Within r²SCAN+rVV10, orthorhombic LaSbS₂F₂ [Pmn2₁] is found to have an E_form of -2.40 eV/atom. Within r²SCAN+D3(BJ), BiSF [Pnma] is found to have a calculated bandgap energy of 2.27 eV. Within optB88-vdW, rhombohedral LaHI₂ [R3m] is found to have a G_VRH of 14.27 GPa, a Hill-averaged Young's modulus of 35.64 GPa, an elastic tensor component C11 of 71.97 GPa, an elastic tensor component C12 of 18.29 GPa, an elastic tensor component C13 of 7.51 GPa and an elastic tensor component C33 of 28.16 GPa. tetragonal TiV₂Mn₃ [P4/mmm] was studied in optB88-vdW (remark: doubtful), where its DOS within ~0.2 eV of EF equals 0.507 states/eV per atom, its spin polarisation of the electronic states near the Fermi level equals -44.06 % and its largest single-site spin moment (m_max) equals 0.934 Bohr magnetons. CuAu-ordered copper indium sulfide [P-4m2] (-0.5% isotropic strain within the (001) plane) was studied in BEEF-vdW, where its strain energy per atom equals 0.280 meV/atom and its half-trace of the in-plane stress tensor (compression negative) equals -0.356 GPa. Within r2SCAN meta-GGA, hexagonal SrCaNI [P-6m2] (remark: without LO-TO splitting) is found to have a highest optical phonon frequency at Γ of 443 cm-1. Within r²SCANh, monoclinic Ag₂HgGeS₂Te₂ [C2] ([010] axis strained uniaxially by -4.5%) is found to have a calculated bandgap energy of 0.73 eV. cotunnite-type SrH2 [Pnma] was studied in HSE06 hybrid DFT, where its calculated smallest valence-to-conduction band gap at the same k-point equals 4.920 eV. monoclinic scandium disilicide [P2₁/m] was studied in PET-OMAD-S (machine-learned potential), where its volume equals 16.2 Å³ per atom. Experiment gives ScSi2 (P6/mmm) a volume of 15.02 Å³/atom (diffraction). Within DFT (PBEsol), orthorhombic YNi₄Ga [Cmmm] is found to have an elastic Debye temperature θD of 420.9 K. Within MACE-MPA-0+D3(BJ) (machine-learned potential), trigonal Hf₂ZrS₃Se₃ [P3m1] is found to have a G_VRH of 23.96 GPa, a Hill-averaged Young's modulus of 57.92 GPa, an elastic tensor component C11 of 128.3 GPa, an elastic tensor component C12 of 21.55 GPa, an elastic tensor component C13 of 5.83 GPa and an elastic tensor component C33 of 35.23 GPa. Within DFT (PBEsol), cubic Hf₃InN [Pm-3m] is found to have an elastic tensor component C11 of 160.2 GPa, an elastic tensor component C12 of 160.3 GPa and an elastic tensor component C44 of 17.31 GPa. monoclinic NaAlSe₂ [C2/c] was studied in DFT-LDA (remark: doubtful: it relaxed to a cell whose proportions differ from the given one's by over 8%), where its E_form equals -1.02 eV/atom. tetragonal dimanganese arsenide [P4/nmm] ([100] axis strained uniaxially by +1%) was studied in HSE06 hybrid DFT, where its DOS within ~0.2 eV of EF equals 0.196 states/eV per atom, its spin polarisation of the electronic states near the Fermi level equals -17.87 %, its largest single-site spin moment (m_max) equals 4.451 Bohr magnetons, its strain energy per atom equals 0.625 meV/atom and its uniaxial stress (tension positive) equals 1.084 GPa. Experimentally, unstrained Mn2As (P4/nmm) has an ordered moment of 3.7 μB (for Mn, site I, neutron diffraction). A15 V₃Au (+0.8% isotropic strain within the (110) plane) was studied in PET-MAD-S 1.6 (machine-learned potential), where its strain energy per atom equals 1.290 meV/atom and its half-trace of the in-plane stress tensor (compression negative) equals 1.810 GPa. HfZr2S6 [P-31m] was studied in PET-OMAD-S+D3(BJ) (machine-learned potential), where its mixing energy relative to HfS₂ and ZrS₂ in the P-3m1 structure equals 0.425 meV/atom. Within DFT (PBEsol), tetragonal MnCuAl₂ [P4/mmm] is found to have a DOS within ~0.2 eV of EF of 0.477 states/eV per atom, a mean carrier speed at the Fermi energy of 4.423 10⁵ m/s, a spin polarisation of the electronic states near the Fermi level of -0.13 % and a largest single-site spin moment (m_max) of 2.150 Bohr magnetons. Within mTASK, Cd2P2O7 [C2/m] is found to have a calculated bandgap energy of 5.38 eV. tetragonal TaNbCo₄Al₆ [I4/mmm] (-1% isotropic strain within the (100) plane) was studied in r2SCAN meta-GGA, where its DOS within ~0.4 eV of EF equals 0.479 states/eV per atom, its strain energy per atom equals 2.746 meV/atom and its half-trace of the in-plane stress tensor (compression negative) equals -3.399 GPa. Within r²SCAN+D3(BJ), rhombohedral bismuth telluride ([1-100] axis strained uniaxially by -2.4%) (remark: without LO-TO splitting) is found to have a highest optical phonon frequency at Γ of 149 cm-1. When unstrained Bi2Te3 (rhombohedral, R-3m) is measured, the highest zone-centre phonon is 133 cm⁻¹ (300 K, Raman). rhombohedral Cu₂InSbO₆ [R3] was studied in TASK, where its net magnetic moment μ equals 0.20 μB per atom. orthorhombic Ca₂MgVO₄ [Cmmm] was studied in r²SCAN-L (remark: not the ground state; doubtful: it includes the strain energy of another functional's geometry), where its mixing energy relative to Mg₃VO₄ and Ca₃VO₄ in the Cmmm structure equals 106.1 meV/atom. V2H [C222] was studied in HSE06 hybrid DFT, where its volume equals 9.5 Å³ per atom. tetragonal Na₃LiSe₂ [P-4m2] was studied in LDA (VWN), where its average electron effective mass equals 0.23 m0.